First-principles data

Crystal; Symmetry; System; Theory; Remark; Atomic volume [Å3/atom]; experiment
HgMg7S6Se2; P3m1; -; PET-OMat-S (machine-learned potential); -; 24.5; -
Mo2Re2SSe7; Cm; -0.8% uniaxial strain along [001]; r²SCAN+D3(BJ); -; 20.0; -
orthorhombic Mg2AlSi2; Immm; -; r²SCAN; -; 17.9; -
monoclinic C38H22; P21/c; external pressure of 2 GPa; HSE06+D3; -; 9.3; C38H22 (P21/c) at ambient pressure: volume = 10.64 Å³/atom (173 K, diffraction)
monoclinic SnPbCd6Se6Te2; Pm; -; MACE-MPA-0 (machine-learned potential); -; 26.1; -
orthorhombic LaCoSi2; Cmcm; -; SevenNet-0 (machine-learned potential); -; 18.0; -
rhombohedral Pd4In3; R-3; uniaxial strain ∥ [1-100]: +1.5%; GGA-PBEsol; -; 16.8; -
RbNa5As2; Immm; +0.5% biaxial strain in the (010) plane; HSE06; -; 32.3; -
GeSiO4; Fdd2; -1.5% uniaxial strain along [001]; SevenNet-l3i5+D3(BJ) (machine-learned potential); -; 15.1; -
Ga4NPAs2; P3m1; at 2 GPa; GGA-PBEsol; -; 18.7; -
orthorhombic ordered Sc3Cu2Al0.5In0.5; Cmmm; -; GGA-PBEsol; doubtful: it relaxed to a cell whose proportions differ from the given one's by over 8%; 17.8; -
PtNi; Pmmn; +1% uniaxial strain along [001]; GGA-PBEsol; -; 13.0; -
Sn2GeN; P63/mmc; -; GGA-PBEsol; -; 18.4; -
rhombohedral Hg6Cu; R-3m; -; HSE06; -; 23.2; -
monoclinic C2H3AgClN; P21/m; -; r²SCAN+D3(BJ); -; 13.0; -
tetragonal Co8Pt; I4/mmm; -; EAM (force field); -; 11.4; -